According to HSE06@PBE, a sheet of MoSTe (remark: doubtful) has an E_vac − E_CBM of 4.40 eV.

At the DFT (PBEsol) level, intermetallic Ag₃Sn in Pm3̄m, cubic (remark: doubtful) shows an avg. Fermi velocity vF of 11.31 10⁵ m/s.

At the DFT (PBE) level, the strontium calcium oxide SrCaO₂ in P6̄m2, hexagonal (ε_[11̄00] = -1%, uniaxial) shows a hole effective mass (harmonic mean over directions) of 0.811 m_e.

At the DFT (PBEsol) level, a sheet of HfWSe4 shows an average nearest-neighbor distance of 2.572 Å, a thickness excluding van der Waals radii of 3.332 Å, a unit-cell edge length a of 3.471 Å, a b lattice parameter of 6.016 Å and a W-site bond length averaged over the 6 nearest neighbours of 2.560 Å.

According to r2SCAN meta-GGA, Sc2BN3 in P-3m1 has an average electron effective mass of 0.35 m_e.

At the revPBE level, ZrNbCN in P4mm (-1.5% uniaxial strain along [001]) shows a N(E) within ~0.4 eV of EF of 0.375 states/eV per atom.

According to DFT (PBE), intermetallic Al₂Sn in I4/mmm, tetragonal (at the lattice parameters of Al₂Pb) has an average nearest-neighbor distance of 3.009 Å and a Sn-site bond length averaged over the 12 nearest neighbours of 3.267 Å.

Experiment gives CaGeO3 (Pnma) a volume of 10.32 Å³/atom (diffraction). According to MACE-MPA-0 (machine-learned potential), CaGeO₃ perovskite in Pnma, orthorhombic has a mean atomic volume of 10.8 Å^3/atom.

At the DFT (PBEsol) level, In2AlP2As in P3m1 shows a hole effective mass (harmonic mean over directions) of 0.144 m_e, a G_VRH of 33.79 GPa, a VRH-averaged elastic modulus E of 87.00 GPa, a C11 of 118.9 GPa and a C12 of 45.09 GPa.

According to DFT (PBE), Ge3Si3N8 in P-6 (+1.5% biaxial strain in the (0001) plane) has a theoretical lowest direct bandgap of 2.643 eV.

According to DFT (PBEsol), WMoO6 in P4cc (-0.75% biaxial strain in the (001) plane) has a strain energy of 0.972 meV per atom and a mean in-plane stress (negative in compression) of -1.186 GPa.

At the DFT (PBE) level, a 2D form of gallium telluride GaTe (biaxial in-plane strain ε = +0.8%) shows an E_vac − E_CBM of 3.90 eV.

At the PET-OMat-S (machine-learned potential) level, SnBaPCl in R3m, rhombohedral shows a bulk modulus B0 of 11 GPa.

At the DFT (PBEsol) level, the silver iodide Ag₂I₃ in R3̄c, rhombohedral shows an enthalpy of formation of -0.30 eV/atom.

According to DFT (PBE), ZrTi5N6 in C2/m has a mean atomic volume of 10.1 Å^3/atom.

At the DFT-LDA level, HfGeTi₂O₈ in Pmm2, orthorhombic (+2.25% shear deformation between [010] and [001]) shows a theoretical lowest direct bandgap of 2.087 eV.